Computed values

the RPA on the volume (on r2SCAN's orbitals) predicts that Ca2CrSiO7·3H2O (R3) has a V_RPA of 10.66 Å3/atom.

the RPA on the volume (on r2SCAN's orbitals) predicts that Li2B2Se5 (C2/c) has a V_RPA of 18.28 Å3/atom. In experiments on it, the volume is 18.25 Å³/atom (diffraction).

the RPA on the volume (on r2SCAN's orbitals) gives Ba2LaPaO6 (Fm-3m) a V_RPA of 18.53 Å3/atom.

the RPA on the volume (on r2SCAN's orbitals) gives LiCrHP2O7 (P-1) a V_RPA of 10.89 Å3/atom.

the RPA on the volume (on r2SCAN's orbitals) gives CsRb2In6 (I4/mmm) a V_RPA of 40.56 Å3/atom.

the RPA on the volume (on r2SCAN's orbitals) gives Li2Se (lithium selenide) (I4/mmm) a V_RPA of 17.36 Å3/atom. When Li2Se (Fm-3m) is measured, the volume is 18.05 Å³/atom (diffraction).

the RPA on the volume (on r2SCAN's orbitals) gives BiInO3 (R3c) a V_RPA of 14.37 Å3/atom. Experimentally, BiInO3 (Pna21) has a volume of 13.99 Å³/atom (diffraction).

the RPA on the volume (on r2SCAN's orbitals) gives SiO2 (silica) (I-43m) a V_RPA of 19.10 Å3/atom. When SiO2 (P3221) is measured, the volume is 12.54 Å³/atom (diffraction).

the RPA on the volume (on r2SCAN's orbitals) gives Mg2(BO3)(OH) (Pnma) a V_RPA of 8.85 Å3/atom.

the RPA on the volume (on r2SCAN's orbitals) predicts that BaZnO2 (barium zincate) (P3121) has a V_RPA of 16.85 Å3/atom. In experiments on it, the volume is 16.84 Å³/atom (diffraction).

the RPA on the volume (on r2SCAN's orbitals) predicts that MgB12H9 (Cm) has a V_RPA of 11.60 Å3/atom.

the RPA on the volume (on r2SCAN's orbitals) gives AgAlI4 (I-4) a V_RPA of 38.48 Å3/atom.

the RPA on the volume (on r2SCAN's orbitals) predicts that BaYAuSe3 (Cmcm) has a V_RPA of 26.42 Å3/atom.

the RPA on the volume (on r2SCAN's orbitals) predicts that Th6Ir2O8H9 (P4/m) has a V_RPA of 11.62 Å3/atom.

the RPA on the volume (on r2SCAN's orbitals) gives AgGaAl2 (R-3m) a V_RPA of 16.88 Å3/atom.

the RPA on the volume (on r2SCAN's orbitals) gives α-aluminum phosphate a V_RPA of 12.90 Å3/atom. When AlPO4 (P3221) is measured, the volume is 12.88 Å³/atom (298 K, diffraction).

the RPA on the volume (on r2SCAN's orbitals) predicts that Na2CoAlO4 (Pc) has a V_RPA of 12.92 Å3/atom.

the RPA on the volume (on r2SCAN's orbitals) gives ferroelectric orthorhombic hafnium oxide a V_RPA of 10.94 Å3/atom. Experimentally, HfO2 (P21/c) has a volume of 11.53 Å³/atom (diffraction).

the RPA on the volume (on r2SCAN's orbitals) gives Ca4HfSi4O14·5H2O (P1) a V_RPA of 10.11 Å3/atom.

the RPA on the volume (on r2SCAN's orbitals) gives V2NiH6 (P21/m) a V_RPA of 6.41 Å3/atom.

the RPA on the volume (on PBEsol's orbitals) gives Na5LiB6O12 (C2) a V_RPA of 10.59 Å3/atom.